Computed values

At the MACE-MPA-0 (machine-learned potential) level, Hg1 Mn6 Se7 (space group I4̄m2) shows a V/N of 27.3 Å³ per atom.
At the r²SCAN level, Na2NbVS4 (space group P-6m2) shows an elastic modulus C33 of 154.3 GPa, an elastic modulus C44 of 47.23 GPa, a νH of 0.225, a longitudinal sound speed in the polycrystalline material of 6.372 km/s, a polycrystalline shear wave velocity of 3.794 km/s and an elastic-constant Debye temperature TD of 484.3 K.
At the PBEsol level, Ba2In6Cd (space group P-3m1) shows a lowest optical phonon frequency at Γ (imaginary shown as negative) of 45.23 cm^-1.
At the MACE-MPA-0 (machine-learned potential) level, Al3 Pt5 (space group Cmmm) shows a bulk modulus of 214 GPa.
According to PET-OMAD-S (machine-learned potential), Ba1 Cd2 P2 (space group P3̄m1) (remark: without LO-TO splitting) has a top zone-centre optical mode of 254 cm^-1. As measured, it has a highest zone-centre phonon of 262 cm⁻¹ (powder, Raman).
According to LDA, Cl1 Te1 (space group P1̄) has a calculated lowest direct band-gap energy E_dir of 0.801 eV.
According to r2SCANh, Pb3S2Te (space group C2/m) (C2/m order) has a calculated energy gap of 1.11 eV.
At the HSE06 level, LiSc2OsO6 (space group P21/c) (+1.5% biaxial strain in the (001) plane) shows a magnetization M of 0.30 μB/atom.
According to HSE06, Cd2 S7 Zn5 (space group R3m) has a calculated energy gap of 2.64 eV.
According to LAK, Ga6 Sr1 (space group Pm3̄m) (remark: doubtful: it includes the strain energy of another functional's geometry) has an E_f of -0.02 eV/atom.
At the PBEsol+SOC level, Al3 Co1 Cu8 Ti4 (space group P4/mmm) shows a near-Fermi-level density of states (DOS, window half-width ≈ 0.4 eV) of 0.788 states/eV per atom, a largest local magnetic moment (spin contribution) of 1.310 μ_B and a maximum magnitude of the site-projected orbital moment of 0.106 μ_B.
At the M06-SX level, zircon-type ScVO₄ (space group I4₁/amd) (ε_biax = +3% in the (001) plane) shows a calculated energy gap of 4.94 eV. Measurements on unstrained ScVO4 (I41/amd) find an optical gap of 3.49 eV (77 K, lowest band of the luminescence excitation spectrum).
At the PBEsol level, BaLa2O2 (space group I4/mmm) shows a near-Fermi-level density of states (DOS, window half-width ≈ 0.2 eV) of 1.100 states/eV per atom.
According to PBEsol, Nb4GaC2 (space group R-3m) (-2% uniaxial strain along [11-20]) has a V/N of 13.9 Å³ per atom.
According to PBEsol, Al1 O4 Ta1 (space group P1) (same cell size and shape as GaTaO₄) has a calculated lowest direct band-gap energy E_dir of 2.992 eV.
At the HSE06 level, Al1 Ba1 Ca2 (space group Cmcm) (same cell size and shape as BaCa₂Sn) shows an elastic-constant Debye temperature TD of 180.9 K.
At the MS0 level, Ag1 As1 Sc2 Se2 (space group I4̄m2) shows an electron effective mass of 1.15 mₑ.
At the PBEsol level, VRu7 (space group Fm-3m) (remark: without LO-TO splitting) shows a top zone-centre optical mode of 249 cm^-1.
At the OFR2 level, Pd3 Y2 Zn1 (space group P4/mmm) (same cell size and shape as MgY₂Pd₃) (remark: doubtful: the k-mesh, or the interpolation on it, may be too coarse) shows a near-Fermi-level density of states (DOS, window half-width ≈ 0.2 eV) of 0.531 states/eV per atom.
According to PBEsol, O4 Sn1 Sr2 (space group P4₂/ncm) (+1% strain applied along the [001] axis) has an E_onset (α = 10 μm⁻¹) of 4.033 eV, a R(589 nm) of 12.59 %, a refractive index at a wavelength of 589 nm of 2.100, an optical extinction coefficient at a wavelength of 589 nm of 0.000, a refractive index at a wavelength of 193 nm of 2.260 and an optical extinction coefficient at a wavelength of 193 nm of 0.951.
At the r²SCAN level, Ca3Al2P4 (space group C2/c) shows a V/N of 22.3 Å³ per atom.
According to rVV10+U, SrMg2NiF8 (space group P2/m) (spins up-up-down) has a magnetization M of 0.06 μB/atom.
At the PBEsol level, Pd2 Si1 (space group P6̄2m) (ε_biax = -2% in the (101̄0) plane) shows a V/N of 13.7 Å³ per atom. Experiment gives unstrained Pd2 Si1 (P-62m) a volume of 13.94 Å³/atom (diffraction).
According to r²SCAN, Al2 Ba1 Nb1 O6 (space group I4̄2m) has a near-Fermi-level density of states (DOS, window half-width ≈ 0.2 eV) of 0.456 states/eV per atom.
At the rMS-RPBEl level, Al1 Co1 Cu1 (space group P6̄2m) shows a magnetization M of 0.30 μB/atom.
At the revPBE0 level, LiLa2TaO6 (space group P21/c) (at 12 GPa) shows a calculated energy gap of 6.47 eV.
At the PBEsol level, Ca3 Hf2 S7 (space group I4/mmm) shows an E_f of -1.66 eV/atom.
According to HSE06, In2 O1 Sn1 (space group P6₃/mmc) has an E_f of -0.36 eV/atom.
At the SevenNet-l3i5 (machine-learned potential) level, Cr1 Pt6 V1 (space group P4/mmm) shows an isotropic shear modulus μ (Hill approximation) of 80.05 GPa, a Hill-averaged Young's modulus of 214.1 GPa, an elastic modulus C11 of 291.8 GPa, an elastic modulus C12 of 181.8 GPa, an elastic modulus C13 of 180.4 GPa and an elastic modulus C33 of 300.5 GPa.
According to r²SCAN, Ag1 F1 Pb1 Te1 (space group P4/nmm) (remark: doubtful) has an electron effective mass of 0.29 mₑ.
At the PBEsol level, Pb1 Re3 (space group P4mm) shows an E_f of 0.99 eV/atom.
According to PBEsol, B2 Co1 Fe2 (space group Immm) (P = 15 GPa) has a V/N of 7.9 Å³ per atom.